DFT results

As measured, NaCaVO4 (Cmcm) has a volume of 13.80 Å³/atom (diffraction). We ran r2SCAN on NaCaVO4 in Cmcm and found that its cell volume per atom is 14 A^3/atom.
We ran r2SCAN on Au2LaPd4 in No. 139 and found that its E_f is -0.6 eV/atom.